Simulation summary

We ran DFT (LDA) on Rb₂KI₃Br₆ (C2/m, No. 12) (remark: doubtful) and found that its hole effective mass (harmonic mean over directions) is 1.380 m_0.
We ran PET-OMat-S (machine-learned potential) on Ti₅CoSi₂ (P4̄m2, No. 115) and found that its lowest optical phonon frequency at Γ (imaginary shown as negative) is 111.8 cm⁻¹.
When Mn₂IrRh₂PtAl₂ (P4̄m2, No. 115) (P-4m2 order with 100% unlike pairs) is calculated with DFT-r2SCAN, the atomic volume is 14 Å3/atom.
When Sc₂GaAl₃ (R3̄m, No. 166) is calculated with DFT-HSE06, the B_0 is 93 GPa.
When Al₄N₂PAs (R3m, No. 160) (+3.6% biaxial strain in the (11-20) plane) is calculated with DFT-r2SCAN, the density of states within about 0.2 eV of the Fermi energy is 0.085 states/eV per atom, the elastic strain energy is 28.70 meV per atom and the ⟨σ_∥⟩ (tension positive) is 7.586 GPa.
We ran rev-vdW-DF2 on Pt₃MoSe₆Te₂ (Pmm2, No. 25) (on the lattice of W3MoSe6Te2) and found that its density of states within about 0.4 eV of the Fermi energy is 0.569 states/eV per atom.
We ran DFT-r2SCAN on Cs2SrClI3 (Immm) and found that its B_0 is 13 GPa.
We ran DFT-PBEsol on CrAlF₆ (P4/mmm, No. 123) (spins parallel) and found that its lattice parameter a is 5.229 Å, its lattice parameter c is 3.720 Å, its ρ is 3.150 g/cc and its mean nearest-neighbour (NN) spacing is 1.823 Å.
When SrAuAg (C2/m) is calculated with DFT (LDA), the density of states within about 0.2 eV of the Fermi energy is 0.324 states/eV per atom.
We ran DFT-PBEsol on HfVO4 (I41md) and found that its atomic volume is 11 Å3/atom.
When PdAl2 (Fm-3m) (-0.5% biaxial strain in the (110) plane) is calculated with DFT-r2SCAN, the atomic volume is 17 Å3/atom.
We ran PET-OMAD-S (machine-learned potential) on MgCdS₂ (P3m1, No. 156) (+2% biaxial strain in the (10-10) plane) and found that its elastic strain energy is 4.408 meV per atom and its ⟨σ_∥⟩ (tension positive) is 1.512 GPa.
We ran OFR2 on MgIn₂Se₂Te₂ (C2, No. 5) (-3.6% biaxial strain in the (001) plane, other dimensions held) and found that its average electron effective mass is 0.17 m_0.
When Cs4Au2AsP (Amm2) (-1.6% uniaxial strain along [100]) is calculated with DFT-HSE06 (remark: doubtful), the average electron effective mass is 0.41 m_0.
When thortveitite-type indium disilicate (+1% uniaxial strain along [001]) is calculated with HSE06@PBE (remark: doubtful: the k-points may have missed a band edge, or a crossing of bands), the calculated bandgap energy is 4.7 eV.
We ran evGW0@r2SCAN on Y₃NbO₇ (Cmcm, No. 63) (+0.8% biaxial strain in the (001) plane) and found that its calculated bandgap energy is 5.0 eV.
When Zr2I4BrCl (Pm) (at 1.5 GPa) is calculated with vdW-DF-C09, the density of states within about 0.2 eV of the Fermi energy is 0.366 states/eV per atom.
We ran SOGGA11-X on CO2 (P42/mnm) (at 4 GPa) and found that its calculated bandgap energy is 10.3 eV.
When Au₂ZnSiS₄ (I4̄, No. 82) is calculated with DFT-HSE06, the calculated bandgap energy is 1.6 eV.
When C6H5ClN2O2 (Pc) (at 0.5 GPa) is calculated with rVV10, the maximum first-shell bond length around oxygen is 1.275 Å and the relative volume variation is -3.198 %.
We ran DSH on SrLaGaO4 (I4mm) and found that its calculated minimum direct band gap is 6.251 eV.
We ran DFT-HSE06 on titanium diselenide (TiSe₂) (P4₂/mnm, No. 136) and found that its density of states within about 0.2 eV of the Fermi energy is 0.053 states/eV per atom.
As measured, CsPbCl3 (Pm-3m) has a volume of 35.22 Å³/atom (diffraction). When cubic cesium lead chloride is calculated with DFT-r2SCAN, the atomic volume is 36 Å3/atom.
When Mn2Fe3Ge (P63/mmc) is calculated with DFT-HSE06, the total magnetic moment per atom is 2.8 μ_B/atom.